| Compound | Symmetry | Case | Theory | Theoretical E_gap [eV] | experiment |
|---|---|---|---|---|---|
| Ag2GeS3 | Cmc21 | - | PBEsol | 0.43 | band gap 1.98 eV (optical absorption edge) |
| ZnO (zinc(II) oxide) | - | (101̄0) slab, slab thickness = 8.4 Å | LDA | 1.04 | bulk ZnO (P63mc): band gap 3.37 eV (powder, 10 K, photoluminescence) |
| monoclinic YNbO₄ (yttrium orthoniobate) | P2₁ | - | r2SCAN+D3(BJ)-ATM | 3.09 | YNbO4 (monoclinic fergusonite, C2/c): band gap 4.55 eV (powder, UV-vis diffuse reflectance) |
| Ge₄H | - | nanosheet, Br substituted for the outermost H atoms | optB88-vdW | 0.00 | - |
| tetragonal Na₂Li₄CdCl₈ | I4/mmm | - | HSE06 | 5.62 | - |
| bcc elemental iron | - | (110) slab, slab thickness = 9.9 Å | RPBE | 0.00 | bulk Fe (Im-3m): band gap 0 eV (a metal, no gap) |
| cubic CoCuAl | F4̄3m | (110) slab, slab thickness = 3.9 Å | PBE | 0.00 | - |
| GaAl2P2As | Imm2 | (010) surface, 11.8 Å film | HSE06@PBE | 1.76 | - |
| TaMoSe4 | Pmmn | sheet, 1 layer | optB88-vdW | 0.00 | - |
| rock-salt zirconium mononitride | Fm3̄m | - | r2SCAN | 0.00 | band gap 0 eV (a metal, no gap) |
| K2PbP3 | R-3m | - | PBE | 0.00 | - |
| KLaZr2O6 | P4/mmm | - | PBE0+D3(BJ)-ATM | 5.26 | - |